First-principles data

Crystal & Symmetry & expt. & Functional & Result \\
\hline
CsErSe3Zn & Cmcm, no. 63 & a = 4.117, b = 15.816, c = 10.857 Å (153 K, diffraction, on the paper's own axes) & revPBE+D3 & cell length a 4.068 Å; length of lattice vector b 15.890 Å; lattice constant c 10.743 Å \\
K2ZnSn2Se6 & P4/ncc & a = 8.151, c = 19.57 Å (293 K, diffraction) & vdW-DF-cx & cell length a 8.138 Å; lattice constant c 19.549 Å \\